PBE0 predicts that Zr$_{2}$NiS$_{4}$ (space group Cm, No. 8) has a calculated minimum direct energy gap of 1.413 eV.

GGA-PBEsol predicts that TiFe5B2 (space group Immm) has a volume per atom of 10 Å3/atom.

TPSS gives BaAlO3 (space group Pm-3m) (on the lattice of BaInO3) a calculated electronic band gap of 0.0 eV.

r2SCAN+SOC gives VPdPt (space group Pmmn, No. 59) a density of states within about 0.4 eV of the Fermi energy of 0.741 states/eV per atom.

DFT-LDA predicts that W3VS6Se2 (space group P3m1) has a net spin moment of 0.1 μ_B/atom.

MACE-MPA-0 (machine-learned potential) gives MgMn$_{2}$GeO$_{6}$ (space group R3, No. 146) (remark: not the ground state) a softest optical mode frequency at q = 0 (negative if unstable) of 162.7 cm⁻¹.

GGA-PBEsol gives VRhCoPt (space group Pmmm, No. 47) a density of states within about 0.2 eV of the Fermi energy of 0.815 states/eV per atom, a Fermi velocity averaged over the Fermi surface of 2.812 10⁵ m/s, a largest atomic spin magnetic moment of 0.862 Bohr magnetons, a magnetocrystalline anisotropy K per atom (K > 0 for an easy axis) of -0.235 meV/atom, a magnetocrystalline anisotropy constant K (K > 0 for an easy axis) of -2.942 MJ/m³ and a M$_{orb}$ for the most magnetic atomic species of 0.012 Bohr magnetons.

WC predicts that CdTe (space group P63/mmc) (at 4 GPa) has a Fermi velocity averaged over the Fermi surface of 3.108 10⁵ m/s.

PBEsol+D3 predicts that S (space group P$\bar{1}$, No. 2) (at 1 GPa) has a calculated minimum direct energy gap of 2.058 eV.

revTPSS predicts that Ga$_{5}$Bi$_{2}$AsSb$_{2}$ (space group I$\bar{4}$m2, No. 119) has a volume per atom of 29 Å3/atom.

PET-OMAD-S (machine-learned potential) predicts that AgZrPd$_{2}$ (space group P6$_{3}$/mmc, No. 194) has a shear modulus (VRH average) of 32.20 GPa, a polycrystalline Young's modulus (Hill) of 90.22 GPa, a single-crystal elastic constant C11 of 208.3 GPa, a single-crystal elastic constant C12 of 140.0 GPa, a single-crystal elastic constant C13 of 109.0 GPa and a single-crystal elastic constant C33 of 236.1 GPa.

SCAN gives Ta2Mo2CN3 (space group P3m1) a density of states within about 0.2 eV of the Fermi energy of 0.308 states/eV per atom.

r²SCAN gives BiSb3Te6 (space group C2/c) a density of states within about 0.4 eV of the Fermi energy of 0.561 states/eV per atom.

In experiments on unstrained NiMoO4 (C2/m), the ordered moment is 1.62 μB (for Ni, 1.5 K, neutron powder diffraction). HSE gives α-NiMoO$_{4}$ (+2.4% biaxial strain in the (001) plane, other dimensions held) a direction-averaged hole mass m$_{h}$ (harmonic mean) of 1.443 m₀, a largest atomic spin magnetic moment of 1.762 Bohr magnetons, an E(ε) − E(0) of 11.44 meV/atom and a mean in-plane stress (negative in compression) of 5.801 GPa.

GGA-PBEsol predicts that MgSc$_{2}$SiN$_{4}$ (space group I$\bar{4}$2m, No. 121) has an electron band mass of 0.88 m₀.

Experimentally, WSe2 (P63/mmc) has a volume of 20.15 Å³/atom (diffraction). vdW-DF-C09 gives 1T-phase WSe$_{2}$ a volume per atom of 20 Å3/atom.

When unstrained TaSe2 (P63/mmc) is measured, the band gap is 0 eV (a metal, no gap). MS-PBEl predicts that 2H-TaSe$_{2}$ (space group P6$_{3}$/mmc, No. 194) (+2.4% uniaxial strain along [1-100], other dimensions held) has a calculated electronic band gap of 0.0 eV.

HSE gives FeCo$_{3}$Au$_{3}$ (space group Cm, No. 8) (+3% uniaxial strain along [100], other dimensions held) (remark: doubtful: the cells may be in different spin or electronic states, so their differences needn't come from the stated change) a density of states within about 0.2 eV of the Fermi energy of 0.275 states/eV per atom, a spin polarization near the Fermi level of -23.54 % and a largest atomic spin magnetic moment of 3.407 Bohr magnetons.

r²SCAN gives TiTaCr (space group Imma, No. 74) a bulk modulus B$_{0}$ of 192 GPa.

GGA-PBEsol gives AlMnSb2O8 (space group Cmmm) (on the lattice of CrMnSb2O8) a calculated electronic band gap of 0.0 eV.

GGA-PBEsol predicts that Pd$_{5}$Cu (space group P$\bar{6}$m2, No. 187) has a bulk modulus B$_{0}$ of 197 GPa.

TM predicts that VSn$_{3}$S$_{7}$Se (space group P3m1, No. 156) has a net spin moment of 0.1 μ_B/atom.

RS-DDH gives C12H11Cl3CoN6 (space group P-1) (at 2 GPa) a calculated electronic band gap of 4.7 eV.

DFT-LDA predicts that HfZrTiSe$_{6}$ (space group Cm, No. 8) has a density of states within about 0.2 eV of the Fermi energy of 0.134 states/eV per atom.